1. ordered Sc0.8In0.2N [I4/mmm], +1.5% biaxial strain in the (001) plane, other dimensions held: DFT (PBE) (remark: doubtful) E_strain 6.961 meV per atom
2. LuPtSn [P-62m], +3% biaxial strain in the (0001) plane: r2SCAN meta-GGA unit cell dimension a 7.629 Å, lattice constant c 3.783 Å, ρ 12.77 g/cm³, avg. NN distance rNN 2.865 Å, minimum first-shell distance around Lu 3.006 Å, maximum distance from Lu to its first-shell neighbors 3.279 Å [lab value: unstrained LuPtSn (Fe2P type, P-62m): a = 7.382, c = 3.902 Å]
3. ordered PbSe0.5Te0.5 [R-3m], on the lattice of Hg2SeTe: DFT-LDA calculated band-gap energy 0.00 eV [lab value: unstrained PbSe0.5Te0.5 (alloy, Fm-3m): band gap 0.3 eV (300 K, optical gap)]
4. cubic potassium cadmium fluoride: SevenNet-0 (machine-learned potential) bulk modulus 53 GPa
5. ordered Si0.5Ge0.5 [R-3m], +1.5% biaxial strain in the (0001) plane: GFN1-xTB (tight binding) average volume per atom 23.5 Å^3/atom
6. Na4FeO3 [Cc], +2% uniaxial strain along [001], other dimensions held: r2SCAN meta-GGA me* 0.48 m0
7. CsSbP2O8 [P-3], +1.6% uniaxial strain along [0001]: optB88-vdW average volume per atom 15.9 Å^3/atom [lab value: unstrained CsSbP2O8 (P-3): volume 15.50 Å³/atom (293 K, diffraction)]
8. HfTaCrN3 [Imm2], on the lattice of HfTaNbN3: DFT (PBEsol) calculated band-gap energy 0.00 eV
9. ordered Ta0.25Nb0.75N [P-6m2]: PET-OMAD-S (machine-learned potential) wavenumber of the lowest-lying optical phonon at the Brillouin zone centre (negative if imaginary) 173.7 cm-1
10. ordered Ta0.5Nb0.5B [Amm2], +3% uniaxial strain along [100], other dimensions held: r2SCAN+rVV10 electronic density of states near the Fermi level (within about 0.2 eV) 0.205 states/eV per atom
11. ordered AlTe0.25Se0.25S0.5 [P3m1]: MACE-MPA-0+D3(BJ) (machine-learned potential) bulk modulus 29 GPa
12. Li2Al4PtNi [R-3m]: DFT (PBE) average volume per atom 13.4 Å^3/atom
13. BaPd2Bi2 [P4/mmm]: MACE-MPA-0 (machine-learned potential) (remark: doubtful: it relaxed to a cell whose proportions differ from the given one's by over 8%) E_f -0.54 eV/atom
14. ordered In0.5Ga0.375Al0.125N [P3m1]: DFT (PBEsol) unit cell dimension a 3.345 Å, lattice constant c 21.93 Å, ρ 6.310 g/cm³, avg. NN distance rNN 2.009 Å
15. tetragonal NaTaO3 [P4/mbm]: HSE06@PBE calculated minimum direct band gap 4.548 eV [lab value: NaTaO3 (orthorhombic, Pnma): band gap 4.1 eV (direct)]
16. Pd4Se3S5 [R3]: DFT (PBEsol) E_f -0.28 eV/atom